## CoFeSrSi2 (space group I-4m2, tetragonal)
HISS results
theoretical band gap: 0.0 eV

## NbTiHfN3(11-20) surface (space group P3m1, trigonal), film thickness 7.7 Å
r²SCAN results
theoretical band gap: 0.0 eV

## VRb2Se5 (space group C2, monoclinic)
HISS results
remark: not the ground state
theoretical band gap: 1.2 eV

## Pd5Fe3(1 1 0) surface (space group P4/mmm, tetragonal), film thickness 3.8 Å
HSEsol results
theoretical band gap: 0.0 eV

## Tl2MgSiSe4(1 0 0) surface (space group I-42m, tetragonal), film thickness 7.9 Å
HSE06 results
theoretical band gap: 1.6 eV

## Pd2ZrMg(1 1 0) surface (space group P4/mmm, tetragonal), film thickness 9.1 Å
r²SCAN results
theoretical band gap: 0.0 eV

## Al3Ni2 (space group I4/mmm, tetragonal)
HISS results
theoretical band gap: 0.0 eV

## Ti6CO2 (space group Pnnm, orthorhombic)
HISS results
theoretical band gap: 0.0 eV

## CdMgSSe(0 1 0) surface (space group Cm, monoclinic), film thickness 4.2 Å
HISS results
theoretical band gap: 4.0 eV

## Pd5AuAl6 (space group P2/m), (001) surface, 19.5 Å film
HSEsol results
theoretical band gap: 0.0 eV

## AlPtRuTi(1 1 0) surface (space group P4mm, tetragonal), film thickness 6.6 Å
HSE06 results
theoretical band gap: 0.0 eV

## TiIn2O3(1 0 0) surface (space group Pnma, orthorhombic), film thickness 12.0 Å
HSE06 results
theoretical band gap: 1.7 eV

## InSbTe2(11-20) surface (space group R3m, rhombohedral), film thickness 8.6 Å
HSE06 results
theoretical band gap: 0.8 eV

## manganese monogermanide (MnGe) (space group P6/mmm, hexagonal), (10-10) slab, film thickness 7.2 Å
HSE06 results
theoretical band gap: 0.0 eV
measured: bulk MnGe (P213): band gap 0 eV (a metal, no gap)

## Cr2TaNbC4 (space group R-3m), (11-20) surface, 7.7 Å film
HISS results
theoretical band gap: 0.0 eV

## RuCaBN (space group P4/nmm, tetragonal)
HSE06 results
theoretical band gap: 0.0 eV

## Sn3S4Se2 (space group R3, rhombohedral), freestanding sheet, thickness of 2 layers
GW (G0W0@r²SCAN) results
theoretical band gap: 2.5 eV

## NbHfCS(11-20) surface (space group P-6m2, hexagonal), film thickness 5.0 Å
r²SCAN results
theoretical band gap: 0.0 eV

## Co3Ti2Si(10-10) surface (space group P63/mmc, hexagonal), film thickness 4.1 Å
HSE06 results
theoretical band gap: 0.0 eV

## TiNb2HfO8(0 1 0) surface (space group Cmm2, orthorhombic), film thickness 10.1 Å
PBEsol results
remark: doubtful: the cells may differ in a second way, such as a distortion that only some of them made, so their differences needn't come from the stated change
theoretical band gap: 0.0 eV

## MnZnF4 (space group P21/c)
HSE06 results
remark: not the ground state
theoretical band gap: 3.6 eV

## CuAu3(11-20) surface (space group R-3m, rhombohedral), film thickness 7.1 Å
HSE06 results
theoretical band gap: 0.0 eV
measured: bulk CuAu3 (ordered L1_2, Pm-3m): band gap 0 eV (metallic, no gap)

## SiSbTe3 (space group R-3, rhombohedral), freestanding sheet, thickness of 4 layers
LDA results
theoretical band gap: 0.5 eV
measured: bulk SiSbTe3 (R-3): band gap 0.6 eV (powder, optical absorption edge)

## CdSn3Te4 (space group Pm-3m)
HSE06 results
theoretical band gap: 0.0 eV
measured: CdSn3Te4 (rock salt, Fm-3m): optical gap 0.8 eV (film, 298 K, direct, approximate, optical transmission)

## TiHfSe4(1 1 0) surface (space group Imma, orthorhombic), film thickness 7.7 Å
HISS results
theoretical band gap: 1.1 eV

## Rh3Ta, slab cut parallel to the (0001) plane, approximately 11 Å thick, with Ni on the outermost Rh sites
HSE06 results
theoretical band gap: 0.0 eV

## caesium lithium molybdate (CsLiMoO4) (space group P63, hexagonal)
DD-r²SCANH results
theoretical band gap: 8.6 eV
measured: CsLiMoO4 (F-43m): optical gap 4.2 eV (single crystal, optical absorption edge)

## Mo6Nb2Ti(0 1 0) surface (space group P-1, triclinic), film thickness 13.3 Å
HISS results
theoretical band gap: 0.0 eV

## Al3ZnLa3Si2(10-10) surface (space group P-62m, hexagonal), film thickness 6.2 Å
HISS results
theoretical band gap: 0.0 eV

## Ca2BiAs (space group P4/mmm)
HSEsol results
theoretical band gap: 0.0 eV

## ZnCu2Y(1 0 0) surface (space group Pnma, orthorhombic), film thickness 10.2 Å
PBEsol results
theoretical band gap: 0.0 eV

## PtRu2Ti3(1 1 0) surface (space group P4/mmm, tetragonal), film thickness 8.8 Å
vdW-DF2 results
theoretical band gap: 0.0 eV